{"formula": "vanadium(III) oxychloride (VOCl)", "sg": "Pmmn", "case": "at the r2SCAN+U+rVV10 geometry", "xc": "G0W0@HSE06 with spin-orbit coupling", "calculated VBM–CBM gap [eV]": 3.57, "measured": "band gap = 2.1 eV"}
{"formula": "aluminum iodide (AlI3)", "sg": "P2_1/c", "xc": "HSE06+D3", "calculated VBM–CBM gap [eV]": 3.95}
{"formula": "beryllium aluminate (BeAl2O4)", "sg": "Pnma", "xc": "HSE06", "calculated VBM–CBM gap [eV]": 8.34, "measured": "band gap = 9.0 eV (approximate value)"}
{"formula": "cesium bismuth telluride (CsBi4Te6)", "sg": "C2/m", "xc": "r2SCAN, corrected for spin-orbit coupling", "calculated VBM–CBM gap [eV]": 0.12, "measured": "band gap = 0.08 eV (approximate)"}
{"formula": "sulvanite copper niobium sulfide", "xc": "vdW-DF3-opt2", "calculated VBM–CBM gap [eV]": 1.63}
{"formula": "K4Nb2S11", "sg": "Pca21", "xc": "r2SCAN0", "calculated VBM–CBM gap [eV]": 3.21}
{"formula": "rock salt ytterbium monoselenide", "sg": "Fm-3m", "xc": "B3LYP", "calculated VBM–CBM gap [eV]": 1.84, "measured": "optical gap = 1.5 eV (optical absorption)"}
{"formula": "cubic rubidium hexabromostannate", "xc": "PBE+D3", "calculated VBM–CBM gap [eV]": 1.12}
{"formula": "Ba3P3O10Cl", "sg": "Pca2_1", "case": "using the r²SCAN-relaxed structure", "xc": "CAM-B3LYP", "calculated VBM–CBM gap [eV]": 10.10}
{"formula": "α-ThSi2-type lanthanum disilicide", "xc": "rVV10", "calculated VBM–CBM gap [eV]": 0.00, "measured": "band gap = 0 eV (a metal, no gap)"}
{"formula": "Rb3Ta2AsS11", "sg": "Cc", "xc": "rev-vdW-DF2", "calculated VBM–CBM gap [eV]": 1.76, "measured": "optical gap = 2.21 eV (powder, electronic absorption spectroscopy)"}
{"formula": "Bi2WO6", "sg": "Pca21", "xc": "RPBE", "calculated VBM–CBM gap [eV]": 2.82}
{"formula": "CsYHgSe3", "sg": "Cmcm", "case": "geometry optimized at the r²SCAN+rVV10 level", "xc": "G0W0@r2SCAN", "calculated VBM–CBM gap [eV]": 2.88, "measured": "band gap = 2.54 eV (single crystal, (001) face, single-crystal optical absorption)"}
{"formula": "greenockite (cadmium sulfide)", "xc": "PBE0", "calculated VBM–CBM gap [eV]": 2.83, "measured": "band gap = 2.4 eV (295 K)"}
{"formula": "AlN", "sg": "F-43m", "xc": "HSE06+D3", "calculated VBM–CBM gap [eV]": 4.58, "measured": "band gap = 5.4 eV (zincblende, 298 K)"}
{"formula": "sodium indate (NaInO2)", "sg": "R-3m", "xc": "PBE", "calculated VBM–CBM gap [eV]": 1.92, "measured": "band gap = 3.9 eV (rhombohedral delafossite, powder, diffuse reflectance spectroscopy)"}